{"formula": "Ga2AlSb3", "sg": "I-4m2", "xc": "r²SCAN", "lattice parameter along the a axis [Å]": 4.361, "c-axis lattice parameter [Å]": 18.36, "density ρ [g/cm³]": 5.056, "nearest-neighbor distance averaged over all atoms [Å]": 2.662, "minimum nearest-neighbour distance [Å]": 2.659}
{"formula": "Ga13Ge2", "sg": "R-3m", "case": "substitutional N impurity at the Ga site (next to 2 Ge), site fraction 1/26", "xc": "r²SCAN", "lattice parameter along the a axis [Å]": 8.278, "c-axis lattice parameter [Å]": 17.49, "avg. dopant–NN distance (2 neighbors) [Å]": 1.759, "atomic volume change ΔΩ/Ω_0 [%]": -0.840}
{"formula": "TiVSi4", "sg": "Amm2", "xc": "PBE", "lattice parameter along the a axis [Å]": 3.569, "unit-cell parameter b [Å]": 3.485, "c-axis lattice parameter [Å]": 13.23, "density ρ [g/cm³]": 4.262, "nearest-neighbor distance averaged over all atoms [Å]": 2.484, "minimum nearest-neighbour distance [Å]": 2.397}
{"formula": "Pd3P2S8", "sg": "P-3m1", "xc": "PBE+D3(BJ)", "lattice parameter along the a axis [Å]": 6.793, "c-axis lattice parameter [Å]": 7.262, "experiment": "a = 6.836, c = 7.239 Å (diffraction)"}